- ScNbO4 in I-4m2, tetragonal: r2SCAN meta-GGA calculated VBM–CBM gap 2.52 eV [experimental value: ScNbO4 (monoclinic wolframite-type, P2/c): band gap 4.8 eV (powder, UV-vis diffuse reflectance)]
- NiPtP4 in P2_1/c, monoclinic: r2SCAN+rVV10 V/N 14.5 Å^3/atom